Computed values

| Crystal | Symmetry | Case | Method | Remark | Result | experiment |
|---|---|---|---|---|---|---|
| CaF2 | Fm-3m | O substituting for F, 1 in 16 | optB88-vdW | - | energy of substitution 4.5 eV | - |
| hexagonal MgLiP(10-10) surface | P-62m, no. 189 | 17.0 Å thin film | LAK | - | computed min. direct gap 1.347 eV | - |
| rocksalt aluminum nitride | - | - | r2SCAN+rVV10 | - | V/N 8 A^3/atom | AlN (P63mc): volume 10.43 Å³/atom (diffraction) |
| rhombohedral Ti2NO(11-20) surface | R-3m, no. 166 | 4.5 Å thin film | PBEsol | - | average nearest-neighbor distance 2.012 angstrom; film thickness t from the outermost nuclear positions 2.989 angstrom; minimum interatomic distance 1.992 angstrom | - |
| orthorhombic Rb2Se3(110) surface | Cmc2_1, no. 36 | 18.7 Å thin film | PBE | - | E_vac − E_CBM 3.1 eV | - |
| orthorhombic GaAl5As6 | Pmm2, no. 25 | Mg_Al (site 1 of 3), 20% Mg-doped | mBJ | - | computed largest eigenvalue gap in the neighborhood of the Fermi level 1.730 eV; computed energy gap between occupied and unoccupied states 0.000 eV | - |
| trigonal Sc2InN3 | P-3m1, no. 164 | Ge_In, +3% biaxial strain in the (0001) plane (cubic {111}), 1 in 4 substituted | r2SCAN | doubtful: the cell isn't fully relaxed | energy of substitution 2.0 eV | - |
| tetragonal Fe2CoMn(110) surface | P4/mmm, no. 123 | 5.9 Å thin film | r2SCAN | - | DOS near E_F (about ±0.2 eV) 0.754 states/eV per atom; spin polarization P close to the Fermi level -43.21 %; maximum site-projected spin moment 3.619 μ_B | - |